- In7PSb6 (space group I-4m2): PBEsol lowest ω_opt(Γ) (< 0 if imaginary) 27.62 cm-1
- Au3Sn6BiSb2 (space group C2/m): PET-OMat-S (machine-learned potential) (remark: without LO-TO splitting) ω_max(Γ) 119 cm-1
- Pb6CdTe7 (space group I4/mmm): PET-OMAD-S (machine-learned potential) polycrystalline shear modulus in the Voigt-Reuss-Hill approximation 20.23 GPa, VRH Young's modulus 52.26 GPa, elastic tensor component C11 68.31 GPa, elastic tensor component C12 48.48 GPa, elastic tensor component C13 8.08 GPa, elastic tensor component C33 110.4 GPa
- Ta3W2Mo (space group P2/m): PBEsol lowest ω_opt(Γ) (< 0 if imaginary) 99.47 cm-1
- Ba3STe2 (space group I4/mmm): PBEsol direction-averaged hole mass m_h (harmonic mean) 0.369 m₀, polycrystalline shear modulus in the Voigt-Reuss-Hill approximation 19.71 GPa, VRH Young's modulus 49.76 GPa, elastic tensor component C11 58.85 GPa, elastic tensor component C12 33.30 GPa
- orthorhombic tridymite (SiO2) (space group C2221), [001] axis strained uniaxially by -3%: HSE06 first-shell O bond distance (max.) 1.612 angstrom
- InGa3P4 (space group P3m1), -3.6% biaxial strain in the (10-10) plane, other dimensions held: LDA strain energy 39.43 meV per atom, average in-plane normal stress (+ tensile, − compressive) -8.840 GPa
- Mg2SiSe4 (space group I-42m): r2SCAN ΔE_f -1.05 eV/atom
- CaMgLaAg (space group P4mm): r²SCAN+SOC ΔE_f -0.19 eV/atom
- 1T-TiS2 (space group P-3m1), -2% uniaxial strain along [11-20]: HSE06+D3(BJ) strain energy 3.897 meV per atom, uniaxial stress (tension positive) -3.483 GPa
- zinc-blende BeS (space group F-43m), -2% biaxial strain in the (110) plane: QSGW theoretical band gap 4.70 eV; vs observed: unstrained BeS (F-43m): band gap = 5.5 eV
- GaSb (space group Pa-3): optB88-vdW electronic density of states near the Fermi level (within about 0.4 eV) 0.200 states/eV per atom
- Fe6BGe2 (space group P-62m): MACE-MPA-0 (machine-learned potential) cell volume per atom 11.2 Å³ per atom
- Nb2Cu (space group P4/nmm): MACE-MPA-0 (machine-learned potential) ΔE_f 0.02 eV/atom
- ZnAl2Se4 (space group P-42m), [110] axis strained uniaxially by +1.5%: HSE06 cell volume per atom 24.2 Å³ per atom; vs observed: unstrained ZnAl2Se4 (I-4): volume = 23.58 Å³/atom (diffraction)
- Y2In2S (space group R-3m), -1% biaxial strain in the (0001) plane: PBEsol cell volume per atom 25.2 Å³ per atom
- MoSTe (space group F-43m): PET-OMAD-S (machine-learned potential) (remark: without LO-TO splitting) ω_max(Γ) 425 cm-1
- BaRh3B2 (space group P6/mmm): optB88-vdW theoretical band gap 0.00 eV
- TiRh3In2 (space group P4/mmm): PBEsol bulk elastic modulus 181 GPa
- BeAg2GeTe4 (space group I-42m): WC electronic density of states near the Fermi level (within about 0.2 eV) 0.290 states/eV per atom
- Ca4InGa5Si2 (space group Imm2): HSE06 cell volume per atom 23.5 Å³ per atom
- K4SSe (space group R-3m): RS-DDH theoretical band gap 4.23 eV
- cubic antiperovskite Sr3SnO, [001] axis strained uniaxially by -1.6%: optPBE-vdW strain energy 1.935 meV per atom, uniaxial stress (tension positive) -1.398 GPa
- PbSnZn2Te4 (space group C2/m): LDA cell volume per atom 26.4 Å³ per atom